RbNaAgH$_{3}$ [P2$_{1}$/m, no. 11]; r2SCAN+SOC; r2SCAN band gap with spin-orbit coupling 2.80 eV
Cs$_{2}$Be$_{2}$AsP [Cm, no. 8]; r2SCAN+SOC; r2SCAN band gap with spin-orbit coupling 1.90 eV
AuAsTe [Pca2$_{1}$, no. 29]; r2SCAN+SOC; r2SCAN band gap with spin-orbit coupling 0.51 eV
C10H10CaO8S2 [P-1]; r2SCAN+SOC; r2SCAN band gap with spin-orbit coupling 3.06 eV
CsKNa2Te2 [P4mm]; r2SCAN+SOC; r2SCAN band gap with spin-orbit coupling 2.28 eV
K$_{4}$ZnAs$_{2}$ [R$\bar{3}$m, no. 166]; r2SCAN+SOC; r2SCAN band gap with spin-orbit coupling 1.17 eV
Th$_{3}$P$_{4}$ (thorium(IV) phosphide) [I$\bar{4}$3d, no. 220]; r2SCAN+SOC; r2SCAN band gap with spin-orbit coupling 0.43 eV; vs lab value: band gap 0.44 eV (experimental value quoted from Schoenes et al.)
C$_{13}$H$_{19}$Cl$_{2}$NO [P$\bar{1}$, no. 2]; r2SCAN+SOC; r2SCAN band gap with spin-orbit coupling 2.96 eV